Calculated properties

DFT (r2SCAN) run on MgFeF6 (space group P42nm) finished: net spin moment = 0.00 μB/atom
DFT (PBE) run on Nb₅S₈ (space group R3m) finished: site magnetic moment (max.) = 0.58 μB, spontaneous magnetization = 0.05 T, unsigned degree of spin polarisation at EF = 96 %, energy of the lowest non-ferromagnetic order relative to the ferromagnetic state = 6 meV per magnetic atom
r2SCAN+U run on Nb₂FeO₆ (space group C2/m) finished: net spin moment = 0.00 μB/atom
DFT (PBE) run on WNiTe (space group P2₁/m) finished: volumetric mass density = 10.18 g/cm3, energy relative to competing phases = 140 meV/atom, energy of cohesion = 5.18 eV atom⁻¹, DOS at EF = 0.55 per eV per atom
hybrid DFT (HSE06) run on ScHBrCl (space group P63mc) finished: theoretical VBM–CBM gap = 3.86 eV
r2SCAN+U+rVV10 run on NiCl₂ (space group Imm2) finished: V/N = 19.3 Å³ per atom; vs expt.: NiCl2 (R-3m): volume 20.31 Å³/atom (diffraction)
hybrid DFT (HSE06) run on elpasolite ScKRb₂F₆ (space group Fm3̄m) finished: theoretical VBM–CBM gap = 8.53 eV
DD-r2SCANH with spin-orbit coupling run on HfPbCa₃O₆ (space group R3̄c) finished: bandgap difference (lowest direct − fundamental, DD-r2SCANH) = 0.00 eV
DFT (r2SCAN) run on Sn₃Na (space group I4₁32) finished: formation enthalpy = 0.03 eV atom⁻¹
DFT (r2SCAN) run on GdPS (space group Pnma) finished: volumetric mass density = 6.03 g/cm3, energy relative to competing phases = 25 meV/atom, energy of cohesion = 5.21 eV atom⁻¹
DFT (r2SCAN) run on Ir₆Mn₆Ta (space group Cmmm) finished: energy of the lowest non-ferromagnetic order relative to the ferromagnetic state = -384 meV per magnetic atom
DFT (r2SCAN) run on Ti₇C₂O₃N₂ (space group R3̄m) finished: volumetric mass density = 5.25 g/cm3, energy relative to competing phases = 33 meV/atom, energy of cohesion = 6.77 eV atom⁻¹, DOS at EF = 0.48 per eV per atom